Calculated properties

According to DFT-PBEsol, H6 Rb3 Re1 (Fm-3m) has a single-crystal elastic constant C44 of 10.88 GPa, a maximum site-projected spin moment of 0.705 Bohr magnetons, an isotropic Poisson ratio (VRH) of 0.257, a longitudinal sound velocity vl (polycrystalline) of 3.124 km/s, a polycrystalline shear wave velocity of 1.786 km/s and a θD from the mean sound velocity of 230.0 K.
According to DFT (LDA), Ag1 Al2 Cu1 Te4 (Aem2) has an energy relative to the ordered I-4 structure of 38.35 meV atom⁻¹.
According to DFT-PBEsol, La4Pt2Pd2As3P (C2) (+2% biaxial strain in the (001) plane, other dimensions held) has a computed electronic band gap of 0.00 eV.
According to DFT-r2SCAN, Cu1 K2 Li2 Pd1 S4 (Cm) has a density of states within about 0.2 eV of the Fermi energy of 0.251 states/eV per atom.
According to DFT-HSE06, Ba2 O1 Te1 (P4/nmm) (-1% biaxial strain in the (001) plane) has a unit cell dimension a of 5.008 angstrom, a c-axis lattice parameter of 10.08 angstrom, a mass per unit volume of 5.491 g/cm3, an avg. NN distance rNN of 2.775 angstrom, a minimum distance from Ba to its nearest neighbors of 2.441 angstrom and a largest Ba–ligand distance in the first coordination shell of 2.662 angstrom. Experimentally, unstrained Ba2 O1 Te1 (P4/nmm) has a = 5.034, c = 9.944 Å (200 K, diffraction).
At the DFT-r2SCAN level, Ge2 Pb1 Si5 (Pmm2) shows a formation energy per atom of 0.16 eV per atom.
At the DFT-HSE06 level, In8 Ni1 Sc2 (P4/mmm) shows a formation energy per atom of -0.33 eV per atom.
At the DFT-r2SCAN level, O2 Pb1 (Pnma) shows a formation energy per atom of -0.93 eV per atom. In experiments on O2 Pb1 (P42/mnm), the formation enthalpy is -274 kJ/mol (298 K).
At the DFT (LDA) level, Bi4 Cd3 Cu4 Mg1 (P-43m) shows a computed electronic band gap of 0.00 eV.
According to PET-OMAD-S (machine-learned potential), O2 S1 Sc6 Zr3 (C2/m) (+2.25% shear strain between [001] and [010]) has a strain energy per atom of 1.040 meV atom⁻¹ and a τ_shear of 0.789 GPa.
At the DFT-r2SCAN level, Ag1 Sb1 Zr1 (Pnma) shows a density of states within about 0.4 eV of the Fermi energy of 0.393 states/eV per atom, a Hill-averaged shear modulus GH of 34.55 GPa, a Young's modulus (Voigt–Reuss–Hill average) of 93.08 GPa, an isotropic Poisson ratio (VRH) of 0.347, a longitudinal sound velocity vl (polycrystalline) of 4.209 km/s and a polycrystalline shear wave velocity of 2.037 km/s.
At the DFT-PBEsol level, Co1 Pt1 Rh1 V1 (Pmmm) shows a V/N of 12.8 Å3/atom.
According to DFT-r2SCAN, A15 Mo3Pt (Pm-3n) (-2% biaxial strain in the (001) plane) has a V/N of 15.1 Å3/atom. Experimentally, unstrained Mo3Pt (Pm-3n) has a volume of 15.50 Å³/atom (diffraction).
According to PET-MAD-S 1.6 (machine-learned potential), Ag2 Bi1 O6 P1 (C2/m) has a V/N of 13.9 Å3/atom.
According to DFT-r2SCAN, Ge1 O7 Sr3 Ti1 (I4mm) has a me* of 0.64 m₀.
According to PET-MAD-S 1.6+D3(BJ) (machine-learned potential), Be1 S2 Se2 Zn3 (R3m) has a min. optical phonon freq. at Γ (imag. as negative) of 51.61 cm⁻¹.
At the DFT-HSE06 level, Al1 Ga3 La4 O12 (P-1) shows a bulk modulus B0 of 179 GPa.
According to HSE03, C4H9NO4S (Pc) has a computed direct band gap of 5.474 eV.
At the DFT-PBEsol level, Au4 La1 Pb3 (P4/mmm) shows a bulk modulus B0 of 68 GPa.
According to DFT-r2SCAN, Ce1 F6 K2 (P-62m) has a V/N of 15.2 Å3/atom.
According to DFT-r2SCAN, As1 Cu5 Mn1 (P4/mmm) (at 20 GPa) has a unit cell dimension a of 3.543 angstrom, a c-axis lattice parameter of 6.727 angstrom, a mass per unit volume of 8.803 g/cm3, an avg. NN distance rNN of 2.411 angstrom, a minimum distance from As to its nearest neighbors of 2.373 angstrom and a largest As–ligand distance in the first coordination shell of 2.373 angstrom.
At the PET-OMAD-S+D3(BJ) (machine-learned potential) level, MgHgCdS3 (P3m1) shows a V/N of 23.5 Å3/atom.
At the r2SCAN+rVV10 level, Sn1 Te4 Ti1 (Cmc21) (on the lattice of HfSnTe4) shows an avg. NN distance rNN of 2.816 angstrom and a mean bond length between the Ti site and its 8 nearest neighbours of 2.945 angstrom.
At the DFT-PBEsol level, CsLiZnS2 (I-4m2) shows a single-crystal elastic constant C33 of 50.88 GPa, a single-crystal elastic constant C44 of 20.23 GPa, an isotropic Poisson ratio (VRH) of 0.224, a longitudinal sound velocity vl (polycrystalline) of 3.998 km/s, a polycrystalline shear wave velocity of 2.385 km/s and a θD from the mean sound velocity of 279.4 K.
At the PET-OMat-S (machine-learned potential) level, As2 Sb1 Sn4 (Ama2) shows a Hill-averaged shear modulus GH of 5.42 GPa, a Young's modulus (Voigt–Reuss–Hill average) of 15.32 GPa, a maximum zone-centre phonon frequency ω_max of the modelled cell of 186.3 cm⁻¹, an energy relative to the ordered I-42m structure of 19.33 meV atom⁻¹, an isotropic Poisson ratio (VRH) of 0.413 and a longitudinal sound velocity vl (polycrystalline) of 2.561 km/s.
According to optB88-vdW, Mo1 S4 Sr1 (I41/amd) has a hole effective mass (harmonic mean over directions) of 2.026 m₀.
According to HISS, Br1 F2 I3 Na2 (I4mm) has a me* of 1.05 m₀.
At the OFR2 level, Co4 Ir1 Zr1 (F-43m) (+0.5% uniaxial strain along [001]) shows a computed electronic band gap of 0.00 eV.
At the DFT-r2SCAN level, Ba1 Bi2 Hf1 O6 (R3) (remark: doubtful) shows a hole effective mass (harmonic mean over directions) of 2.083 m₀.
According to DFT (LDA), beta-USi2 (+3% biaxial strain in the (10-10) plane) has a density of states within about 0.2 eV of the Fermi energy of 1.932 states/eV per atom, a mean Fermi velocity ⟨vF⟩ of 1.698 10⁵ m/s, a degree of spin polarisation around EF of 43.08 %, a maximum site-projected spin moment of 1.093 Bohr magnetons, a strain energy per atom of 16.60 meV atom⁻¹ and a mean in-plane normal stress in the tension-positive convention of 5.216 GPa.
At the DFT-PBEsol level, Ag6 Co1 (R-3) shows a degree of spin polarisation around EF of -56.12 %, a Hill-averaged shear modulus GH of 39.06 GPa, a Young's modulus (Voigt–Reuss–Hill average) of 106.3 GPa, a single-crystal elastic constant C11 of 193.6 GPa, a single-crystal elastic constant C12 of 100.3 GPa and a single-crystal elastic constant C13 of 87.18 GPa.
At the M08-SO level, F1 O4 Rb1 Se1 (P-1) shows a computed electronic band gap of 9.01 eV.